First-principles data

* WC-type tantalum carbide [P-6m2]: r2SCAN DOS within ~0.2 eV of EF 0.788 states/eV per atom, average vF 3.804 10⁵ m/s
* In2GaAlN4 [P-42m]: PET-OMAD-S (machine-learned potential) bulk modulus 158 GPa
* α-diplatinum silicide, at 2.5 GPa: r2SCAN unit-cell parameter a 3.936 Å, c-axis lattice parameter 5.928 Å, mass density 15.12 g/cm^3, mean nearest-neighbour distance 2.464 Å, shortest Si nearest-neighbour distance 2.464 Å, longest Si–neighbour distance in the first coordination sphere 2.464 Å; vs measured: Pt2Si (I4/mmm) at ambient pressure: a = 3.933, c = 5.91 Å; Pt2Si (α, ZrH2 type, I4/mmm) at ambient pressure: density 15.196 g/cm³ (at 34 at.% Si, X-ray density)
* B1 potassium fluoride, at 5 GPa: PBEsol cell volume per atom 16.6 A^3/atom; vs measured: KF (Fm-3m) at ambient pressure: volume 19.11 Å³/atom (diffraction)
* Ca3PbS4 [Pm-3m]: PBEsol bulk modulus 61 GPa
* InAuCuSn [P3m1]: PBEsol product of resistivity and electron mean free path in the ab plane 9.609 10⁻¹⁶ Ω m², ρλ product along [001] 13.12 10⁻¹⁶ Ω m²
* rhombohedral antimony [R-3m]: PBEsol+D3 cell volume per atom 29.1 A^3/atom; vs measured: volume 29.99 Å³/atom (78 K, diffraction)
* hcp cadmium, +0.75% biaxial strain parallel to (10-10): PBE average vF 12.18 10⁵ m/s, directionally averaged bare plasma frequency 8.102 eV, ρ × λ (directional average) 10.91 10⁻¹⁶ Ω m², average in-plane stress (tensile positive) 0.796 GPa
* ScPd3 [Pm-3m], on the lattice of TiPd3: rev-vdW-DF2 DOS within ~0.2 eV of EF 0.669 states/eV per atom, average vF 3.750 10⁵ m/s
* silver aluminum telluride [I-42d]: LDA heat of formation -0.28 eV/atom
* NaSnSi [P4/nmm], fixed NaAlSi cell: LDA calculated band gap Eg 0.00 eV
* L11 PtCu [R-3m], +4.5% uniaxial strain along [0001], other dimensions held: SevenNet-0 (machine-learned potential) strain-induced change in total energy 23.17 meV per atom, uniaxial stress (tension positive) 10.55 GPa